Simulation summary

We ran GGA-PBEsol on the (110) surface of Sc3Au2Cu in P4/mmm (4.7 Å film) and found that its theoretical bandgap is 0.00 eV.
When the (100) surface of Nd2Fe2O3Se2 in I4/mmm (3.9 Å film) is calculated with PBEsol+SOC, the theoretical bandgap is 0.00 eV.
We ran GGA-PBEsol on a (10-11)-oriented Mg₄Au₂In surface in R-3m, no. 166 (7.9 Å thick layer) and found that its theoretical bandgap is 0.00 eV.
When Pb₄SnSe₄Te in R-3m, no. 166 is calculated with vdW-DF2, the theoretical bandgap is 0.34 eV. In experiments on Pb4SnSe4Te (alloy, Fm-3m), the band gap is 0.14 eV (300 K, handbook value).
We ran DD-r2SCANH on PbAt₂ in Cmc2₁, no. 36 and found that its theoretical bandgap is 2.43 eV.
When TiRuIrAl in F-43m is calculated with HSE12s, the theoretical bandgap is 1.02 eV.
When a (10-10)-oriented La₃AuGa₃Ge₂ surface in P-62m, no. 189 (18.9 Å thick layer) is calculated with HISS, the theoretical bandgap is 0.00 eV.
When a (10-10)-oriented Cd₃SSeTe surface in P6₃mc, no. 186 (7.5 Å thick layer) is calculated with GGA-PBEsol, the theoretical bandgap is 1.00 eV.
We ran HSE on Mo₃Se₄Te₂ in Cm, no. 8 and found that its theoretical bandgap is 1.28 eV.
We ran HSE on a freestanding sheet of MoTlOI₄ in C2, no. 5 (number of layers: 2) (remark: not the ground state) and found that its theoretical bandgap is 1.19 eV.
We ran LDA on the (001) surface of LiCaAs in Pnma (7.8 Å film) and found that its theoretical bandgap is 0.75 eV.
We ran HSE on a (010)-oriented FeBi₂SnO₆ surface in P2₁/c, no. 14 (9.0 Å thick layer) and found that its theoretical bandgap is 2.76 eV.
We ran LDA on alpha-quartz silicon(IV) oxide and found that its theoretical bandgap is 5.85 eV. As measured, it has a band gap of 9.0 eV (quartz, approximate).
When InGaAl2S6 in R3 is calculated with GGA-PBEsol, the theoretical bandgap is 1.61 eV.
We ran HSE on a (010)-oriented Au₂Sn₂Sb surface in Cmc2₁, no. 36 (12.6 Å thick layer) and found that its theoretical bandgap is 0.00 eV.
When the (10-11) surface of Au4In2Sb in R-3m (9.4 Å film) is calculated with r²SCAN, the theoretical bandgap is 0.00 eV.
When Li2GeO3 in Imm2 is calculated with PBEsol0, the theoretical bandgap is 5.40 eV. Measurements on Li2GeO3 (Cmc21) find an optical gap of 6.0 eV.
We ran HSE on a (101)-oriented RhAl₈ surface in I4/mmm, no. 139 (10.7 Å thick layer) and found that its theoretical bandgap is 0.00 eV.
We ran HSE on a (11-20)-oriented CrWCN surface in P3m1, no. 156 (8.4 Å thick layer) and found that its theoretical bandgap is 0.00 eV.
We ran PBEsol+D3(BJ) on AsP₂S₆ in P-31m, no. 162 and found that its theoretical bandgap is 0.00 eV.
We ran HSE on CoPt₃ in I4/mmm, no. 139 and found that its theoretical bandgap is 0.00 eV.
When a (010)-oriented WPt₂ surface in Immm, no. 71 (5.9 Å thick layer) is calculated with mTASK, the theoretical bandgap is 0.00 eV.
We ran GGA-PBEsol on a (11-20)-oriented Ti₂PtCuAl₂ surface in P-6m2, no. 187 (8.7 Å thick layer) and found that its theoretical bandgap is 0.00 eV.
We ran HSEsol on a slab model of the (110) surface of PtPdTe₄ (about 12 Å thick, orientation given in the ordered crystal's axes, with selenium in place of the outermost tellurium) and found that its theoretical bandgap is 0.00 eV.
When the (001) surface of YbNi4P2 in P42/mnm (8.8 Å film) is calculated with HSE, the theoretical bandgap is 0.00 eV. Experiment gives bulk YbNi4P2 (P42/mnm) a band gap of 0 eV (a metal, no gap).
When a freestanding sheet of Ti₂SiAsTe₂ in P-4m2, no. 115 (1 layer thick) is calculated with PBEsol+DMFT, the theoretical bandgap is 0.00 eV.
When PbCdOCl₂ in P2₁/c, no. 14 is calculated with r²SCAN, the theoretical bandgap is 3.78 eV.
We ran r2SCAN+rVV10 on a (110)-oriented Ti₄RhAg surface in P4/mmm, no. 123 (8.5 Å thick layer) and found that its theoretical bandgap is 0.00 eV.
We ran HSE on a (111)-oriented Ba₆Sr₂Pd surface in Fm-3m, no. 225 (14.4 Å thick layer) and found that its theoretical bandgap is 0.00 eV.
We ran HSE03 on Fr₂Na₃I₅ in C2/m, no. 12 and found that its theoretical bandgap is 4.20 eV.
We ran HSE on the (110) surface of Sc2HfCu in P4/mmm (4.4 Å film) and found that its theoretical bandgap is 0.00 eV.
When TiMnIrZn in F-43m, no. 216 is calculated with HSE, the theoretical bandgap is 0.00 eV.